DFT results

Hf-doped rocksalt Al₀.₇₅Sc₀.₂₅N with Hf on 6.25% of cation sites and charge-compensating cation vacancies on 2.08%, stress-free, one quasi-random Al32Sc12Hf3N48 cell by r2SCAN (remark: not checked against measurements) -> unit-cell parameter a 4.219 Å
MgAg₂Cd (space group #225) by r2SCAN -> a-axis lattice constant 6.6408 Å [lab value: a = 6.639 Å (diffraction)]